{"formula": "BiSc2N3 (bismuth scandium nitride)", "sg": "No. 71", "case": "(010) surface, film thickness 7.2 Å", "xc": "HSE06 hybrid DFT", "computed Eg [eV]": 0.94}
{"formula": "hexagonal close-packed zirconium(0001)", "case": "film thickness 10.2 Å", "xc": "DFT (PBEsol)", "average distance from each atom to its closest neighbor [Å]": 3.024, "z_max − z_min of the slab's atomic positions [Å]": 7.462, "shortest interatomic contact [Å]": 3.024}
{"formula": "3R-tungsten(IV) sulfide", "case": "nanosheet, 2 monolayers", "xc": "r²SCAN+D3(BJ)", "cleaving energy [J/m2]": 0.48}
{"formula": "Cd2AsBr", "sg": "P3m1", "case": "(11-20) surface, 4.4 Å film", "xc": "PBE+D3(BJ)", "electron affinity (EA) [eV]": 3.39}
{"formula": "MgCd2Zn2Te5 (magnesium cadmium zinc telluride)", "sg": "No. 44", "case": "(010) surface, film thickness 4.5 Å", "xc": "DFT (PBEsol)", "average distance from each atom to its closest neighbor [Å]": 2.644, "z_max − z_min of the slab's atomic positions [Å]": 3.391, "shortest interatomic contact [Å]": 2.552}
{"formula": "monoclinic wolframite scandium orthoniobate", "xc": "DFT (PBEsol)", "volume [A^3/atom]": 11.5}
{"formula": "HfVO4 (hafnium vanadium oxide)", "sg": "No. 14", "case": "(001) surface, film thickness 5.1 Å", "xc": "r2SCAN meta-GGA", "ionization potential [eV]": 5.04}
{"formula": "FeCoO4", "sg": "P2/m", "case": "sheet, 2 layers", "xc": "PBE+D3(BJ)", "average distance from each atom to its closest neighbor [Å]": 1.883, "thickness excluding van der Waals radii [Å]": 6.553, "average interlayer spacing [Å]": 4.601}
{"formula": "V4GaS8 (vanadium gallium sulfide)", "sg": "No. 216", "case": "(001) surface, film thickness 9.8 Å", "xc": "DFT (PBEsol)", "remark": "doubtful", "N(E) within ~0.2 eV of EF [states/eV per atom]": 0.306, "DOS spin polarization near EF [%]": -51.74}
{"formula": "PdTa2S4Se2", "sg": "No. 12", "case": "nanosheet, number of layers: 1", "xc": "DFT-LDA", "remark": "doubtful: the average over energy may be far from the value at the Fermi level itself, and can even change the other way", "N(E) within ~0.2 eV of EF [states/eV per atom]": 0.143}
{"formula": "In2SiS", "sg": "R3m", "xc": "r²SCAN+rVV10", "N(E) within ~0.2 eV of EF [states/eV per atom]": 0.146}
{"formula": "cubic lithium zinc antimonide", "case": "substitutional Si on the Sb site, 1/8 substitution", "xc": "r2SCAN meta-GGA", "remark": "doubtful", "total spin moment ms of the cell [Bohr magnetons]": 0.400, "largest local magnetic moment (spin contribution) [Bohr magnetons]": 0.024}
{"formula": "Sn2S3Se", "sg": "C2/m", "case": "sheet, 1 layer", "xc": "r²SCAN+D3(BJ)", "hole effective mass (harmonic mean over directions) [m0]": 0.415}
{"formula": "MgAl5 intermetallic", "case": "(010) thin film, ≈7-Å-thick layer, film plane {110} in the underlying cubic frame, outermost Al exchanged for Zn", "xc": "DFT-LDA", "remark": "doubtful", "N(E) within ~0.2 eV of EF [states/eV per atom]": 0.265}
{"formula": "lutetium(III) fluoride(11-20)", "sg": "No. 164", "case": "film thickness 5.8 Å", "xc": "HSE06@PBE", "electron affinity (EA) [eV]": 1.37}
{"formula": "TaNb3Sb4", "sg": "Pmm2", "xc": "HSE06 hybrid DFT", "computed E_gap (HOMO-LUMO) [eV]": 0.000}
{"formula": "HfSnZr2S8 (hafnium tin zirconium sulfide)", "sg": "No. 10", "xc": "PBE+D3(BJ)", "mean nearest-neighbour (NN) distance of tin for a coordination number of 6 [Å]": 2.582}
{"formula": "Cr2AlB2", "sg": "Cmmm", "case": "Cd substituting for Al, 1 in 5", "xc": "DFT (PBEsol)", "lattice constant a [Å]": 2.914, "length of lattice vector b [Å]": 11.16, "lattice parameter c [Å]": 2.920, "average of the 2 shortest interatomic distances from the doping site [Å]": 2.358, "change in average atomic volume [%]": 2.693}
{"formula": "Li2AgIn2 intermetallic", "sg": "No. 160", "case": "neutral Li vacancy (8-fold site), 35-atom simulation cell", "xc": "r2SCAN meta-GGA", "N(E) within ~0.4 eV of EF [states/eV per atom]": 0.226}
{"formula": "NiAs-type chromium(II) telluride", "xc": "MACE-MPA-0 (machine-learned potential)", "volume [A^3/atom]": 23.3, "experimental value": "volume 21.31 Å³/atom (diffraction)"}
{"formula": "magnesium monoxide", "sg": "No. 225", "xc": "DFT-LDA", "volume [A^3/atom]": 9.2, "experimental value": "volume 9.35 Å³/atom (300 K, diffraction)"}
{"formula": "TiMo3CN3", "sg": "No. 156", "case": "substitutional O on the C site, 1/4 substitution", "xc": "DFT (PBEsol)", "ΔE_sub [eV]": -1.40}
{"formula": "D019 Fe3Ga", "sg": "P63/mmc", "case": "(0001) surface, 6.2 Å film", "xc": "DFT (PBE)", "magnetic moment [Bohr magnetons per atom]": 1.66}
{"formula": "hafnium(IV) telluride", "sg": "No. 164", "xc": "optB88-vdW", "enthalpy of formation [eV/atom]": -0.91}